Simulation summary

Au$_2$ZnSiSe$_4$ (I$\bar{4}$, tetragonal) was studied in DFT-PBEsol (remark: without LO-TO splitting), where its highest Γ-point phonon frequency equals 369 1/cm.
Within HISS, ZrNi$_4$Au (F$\bar{4}$3m, cubic) (remark: without LO-TO splitting) is found to have a highest Γ-point phonon frequency of 374 1/cm.
Within HISS, HfTiSi (P4/nmm) (remark: without LO-TO splitting) is found to have a highest Γ-point phonon frequency of 375 1/cm.
Within MACE-MPA-0 (machine-learned potential), CsScCdBr$_6$ (P312, trigonal) (remark: without LO-TO splitting) is found to have a highest Γ-point phonon frequency of 244 1/cm.
Ge$_2$TeSe$_4$S$_2$ (C2, monoclinic) was studied in r2SCAN+rVV10 (remark: without LO-TO splitting), where its highest Γ-point phonon frequency equals 320 1/cm.
ordered Sn$_{0.2}$Si$_{0.8}$ (I$\bar{4}$m2, tetragonal) was studied in GFN1-xTB (tight binding) (remark: without LO-TO splitting), where its highest Γ-point phonon frequency equals 456 1/cm.
Within DFT-PBEsol, Cs$_2$LiBiBr$_6$ (Fm$\bar{3}$m, cubic) (remark: without LO-TO splitting) is found to have a highest Γ-point phonon frequency of 213 1/cm.
Within HSE06+D3(BJ), TeOF$_2$ (P1, triclinic) (remark: without LO-TO splitting) is found to have a highest Γ-point phonon frequency of 821 1/cm.
Within Stillinger-Weber (force field), Cd$_3$Hg$_2$S$_2$Te$_3$ (Imm2, orthorhombic) (remark: without LO-TO splitting) is found to have a highest Γ-point phonon frequency of 350 1/cm.
Within DFT-PBEsol, BeHgS$_2$ (P$\bar{4}$m2, tetragonal) (remark: without LO-TO splitting) is found to have a highest Γ-point phonon frequency of 532 1/cm.
Cr$_2$Mn (Cmcm, orthorhombic) (+0.8% (010) biaxial strain) was studied in DFT-r2SCAN (remark: without LO-TO splitting), where its highest Γ-point phonon frequency equals 332 1/cm.
Within PET-OMat-S (machine-learned potential), CsK2I3 (P-3m1) (remark: without LO-TO splitting) is found to have a highest Γ-point phonon frequency of 113 1/cm.
Within DFT-r2SCAN, InMnO3 (P63/mmc) (at 3 GPa) (remark: without LO-TO splitting) is found to have a highest Γ-point phonon frequency of 724 1/cm. Measurements on InMnO3 (hexagonal ferroelectric P6_3cm, P63cm) at ambient pressure find a highest zone-centre phonon of 680 cm⁻¹ (10 K, polarised Raman spectroscopy).
Sc$_3$AsS$_2$Se$_4$ (Cm, monoclinic) was studied in r2SCAN+D3(BJ) (remark: without LO-TO splitting), where its highest Γ-point phonon frequency equals 328 1/cm.
Within DFT-PBEsol, Nb$_3$Ta$_2$Mo (Amm2, orthorhombic) (remark: without LO-TO splitting) is found to have a highest Γ-point phonon frequency of 214 1/cm.
ordered W$_{0.5}$Mo$_{0.5}$O$_2$ (R3m, rhombohedral) was studied in r2SCAN+rVV10 (remark: without LO-TO splitting), where its highest Γ-point phonon frequency equals 749 1/cm.
Within DFT-HSE06, TiNbRu$_2$ (P4/mmm, tetragonal) (remark: without LO-TO splitting) is found to have a highest Γ-point phonon frequency of 267 1/cm.
Within SevenNet-l3i5+D3(BJ) (machine-learned potential), MgCdZnS$_3$ (R3m, rhombohedral) (remark: without LO-TO splitting) is found to have a highest Γ-point phonon frequency of 361 1/cm.
Within DFT-PBEsol, BaAgSn (Imm2) (remark: without LO-TO splitting) is found to have a highest Γ-point phonon frequency of 135 1/cm.
Ru$_2$Ga$_2$Ge (P$\bar{3}$m1, trigonal) was studied in DFT-HSE06 (remark: without LO-TO splitting), where its highest Γ-point phonon frequency equals 261 1/cm.
Within DFT-r2SCAN, gamma-CuI (F-43m) (remark: without LO-TO splitting) is found to have a highest Γ-point phonon frequency of 130 1/cm. Experiment gives it a highest zone-centre phonon of 133.3 cm⁻¹ (zinc blende (gamma), single crystal, 10 K, first-order Raman scattering).
CuIn4AlTe8 (P-42m) was studied in PET-OMat-S (machine-learned potential) (remark: without LO-TO splitting), where its highest Γ-point phonon frequency equals 302 1/cm.
Within DFT-r2SCAN, RbZnGaBr$_6$ (P312, trigonal) (at the lattice parameters of RbZnInBr$_6$) (remark: without LO-TO splitting) is found to have a highest Γ-point phonon frequency of 202 1/cm.
Within DFT-r2SCAN, Sr$_2$Cu$_3$O$_5$ (Cmmm, orthorhombic) (remark: without LO-TO splitting) is found to have a highest Γ-point phonon frequency of 572 1/cm.
Within DFT-HSE06, spinel MgAl$_2$Se$_4$ (remark: without LO-TO splitting) is found to have a highest Γ-point phonon frequency of 375 1/cm.
CaMoN2 (P63/mmc) was studied in optPBE-vdW (remark: without LO-TO splitting), where its highest Γ-point phonon frequency equals 742 1/cm.
Cs$_3$AgTe (P6$_3$/m, hexagonal) was studied in SevenNet-0 (machine-learned potential) (remark: without LO-TO splitting), where its highest Γ-point phonon frequency equals 179 1/cm.
Within DFT-PBEsol, monoclinic AgCNS (at 4 GPa) (remark: without LO-TO splitting) is found to have a highest Γ-point phonon frequency of 2156 1/cm. Experimentally, AgCNS (C2/c) at ambient pressure has a highest zone-centre phonon of 2150 cm⁻¹ (powder, Raman).
Pd$_2$HgCu$_3$ (P4/mmm, tetragonal) was studied in PET-OMAD-S (machine-learned potential) (remark: without LO-TO splitting), where its highest Γ-point phonon frequency equals 209 1/cm.
Within DFT-r2SCAN, SrCr$_2$C$_2$ (I4/mmm, tetragonal) (+1% equibiaxial strain in (001), other strain components zero) (remark: without LO-TO splitting) is found to have a highest Γ-point phonon frequency of 563 1/cm.
Within DFT-HSE06, TaMo$_3$ (Fm$\bar{3}$m, cubic) (remark: without LO-TO splitting) is found to have a highest Γ-point phonon frequency of 245 1/cm.
IrIn$_6$ (P4/mmm, tetragonal) (+3% (110) biaxial strain) was studied in DFT-PBEsol (remark: without LO-TO splitting), where its highest Γ-point phonon frequency equals 163 1/cm.